Computed values

When monoclinic RbAgZnSe2 (space group C2/m) is calculated with HSE, the calculated largest spacing between adjacent energy levels near the Fermi level is 2.462 eV and the calculated occupied-unoccupied gap is 2.462 eV.

We ran mBEEF on infinite-layer SrCuO2 (space group P4/mmm) and found that its D(E) averaged from about 0.4 eV below to about 0.4 eV above E_F is 0.182 states/eV per atom.

When the (311) diamond cubic tin surface (hydrogen-terminated film, 9.9 Å thick) is calculated with HSE, the ionization potential (IP) is 5.11 eV.

When Sc substituting for Ta (next to 3 Au, 1 Ta and 12 V) in Ta3V8Au (space group P3m1) (16.7% Sc) is calculated with OFR2, the D(E) averaged from about 0.4 eV below to about 0.4 eV above E_F is 1.022 states/eV per atom.

When a 2D form of PtSnNb2S8 is calculated with GGA-PBEsol, the E_vac − E_F is 5.81 eV.

When a neutral Ba vacancy (site 1 of 2) in Ba3Sc2ZrO9 (space group P-3m1) (30-atom cell) is calculated with HSE, the D(E) averaged from about 0.4 eV below to about 0.4 eV above E_F is 0.646 states/eV per atom.

We ran SCAN+rVV10 on the (100) tetragonal ordered CdS0.2Se0.8 surface (space group I-4m2) (thickness t = 4.3 Å) and found that its calculated band gap is 2.20 eV.

When the (110) tetragonal ZrAg4 surface (space group I4/m) (thickness t = 18.5 Å) is calculated with GGA-PBEsol, the surface energy γ is 1.40 J/m2.

We ran r²SCAN on Mg incorporated on the Ag sublattice in monoclinic CsAgTeS3 (space group P2_1/c) (1 in every 4 substituted) (remark: doubtful) and found that its total spin magnetic moment of the cell is 1 μB.

When Pd incorporated on the Ta sublattice in Ta2GaC MAX phase (space group P6_3/mmc) (1 in every 16 substituted) is calculated with r²SCAN+SOC, the D(E) averaged from about 0.4 eV below to about 0.4 eV above E_F is 0.354 states/eV per atom.

We ran HSE on RuGa2 (space group Fddd) and found that its ΔH_f is -0.56 eV atom⁻¹. As measured, RuGa2 (Fddd) has a formation enthalpy of -123 kJ/mol (give or take 0.017, by direct synthesis calorimetry).

We ran PET-OMat-S (machine-learned potential) on tetragonal Ti2NbPd (space group P4/mmm) and found that its ΔH_f is -0.33 eV atom⁻¹.

We ran BLYP on the (001) tetragonal MnIr4 surface (space group I4/m) (thickness t = 7.6 Å) (remark: not the ground state) and found that its magnetic moment per atom is 0.60 μB/atom.

When monoclinic ordered Li4Zn0.5Cd0.5N2 (space group P2/m) is calculated with PET-OMat-S (machine-learned potential), the ΔH_f is -0.37 eV atom⁻¹.

When the (111) L12 ZrPt3 surface (space group Pm-3m) (thickness t = 6.9 Å) is calculated with HSE, the D(E) averaged from about 0.2 eV below to about 0.2 eV above E_F is 0.502 states/eV per atom.

When P incorporated on the S sublattice (site 4 of 7) in orthorhombic Cd4Zn3S7 (space group Imm2) (1 in every 14 substituted) is calculated with r²SCAN, the energy of substitution is 2.55 eV.

When the (100) orthorhombic IrSbS surface (space group Pca2_1) (thickness t = 9.0 Å) is calculated with HSE, the calculated band gap is 0.69 eV.

When Ti2ZrMoC4 (space group R3m) is calculated with HSE, the D(E) averaged from about 0.2 eV below to about 0.2 eV above E_F is 0.182 states/eV per atom.

We ran r²SCAN+D3(BJ) on monoclinic Cd5HgTe6 (space group C2) (remark: doubtful: it includes the strain energy of another functional's geometry) and found that its ΔH_f is -0.46 eV atom⁻¹.

We ran HSE on tetragonal Ti2AgAu3Ga2 (space group P4mm) and found that its calculated band gap is 0.00 eV.

We ran HSE on cubic CuIn4AlO8 (space group F-43m) and found that its D(E) averaged from about 0.4 eV below to about 0.4 eV above E_F is 0.330 states/eV per atom and its maximum atom-resolved spin moment is 0.047 μB.

We ran rVV10 on Zr2Se3Te (space group Cm) and found that its volume is 27.6 A^3/atom.

When Ge incorporated on the Al sublattice (12-fold site) in monoclinic UFe4Al8 (space group C2/m) (1 in every 16 substituted) is calculated with HSE, the D(E) averaged from about 0.4 eV below to about 0.4 eV above E_F is 0.346 states/eV per atom, the spin polarization near the Fermi level is -21.51 %, the total spin magnetic moment of the cell is 20.37 μB and the maximum atom-resolved spin moment is 2.480 μB.

We ran HSE12s on the (10-11) surface of Pd7Ag6 (space group R-3m) (4.4 Å film) and found that its D(E) averaged from about 0.2 eV below to about 0.2 eV above E_F is 0.405 states/eV per atom.